According to r²SCAN, BaCu₃Zn₂ intermetallic [P6/mmm, No. 191] has a volume of 18 A^3/atom. At the r²SCAN level, SrPd5 [P6/mmm] shows a volume of 19 A^3/atom. In experiments on it, the volume is 18.37 Å³/atom (diffraction). According to r²SCAN, cesium dithionate (Cs₂S₂O₆) [P6₃mc, No. 186] has a volume of 20 A^3/atom. Measurements on it find a volume of 20.19 Å³/atom (diffraction). At the r2SCAN+rVV10 level, CaPdBi intermetallic [F-43m, No. 216] shows a volume of 25 A^3/atom.